Simulation summary

formula  symmetry  functional  average volume per atom [Å^3/atom]  experimental value
cubic LaAlO3  Pm-3m  MACE-MPA-0 (machine-learned potential)  11.1  volume = 11.08 Å³/atom (diffraction)
CdHgZn2SeS3  Pm  MACE-MPA-0+D3(BJ) (machine-learned potential)  23.2  -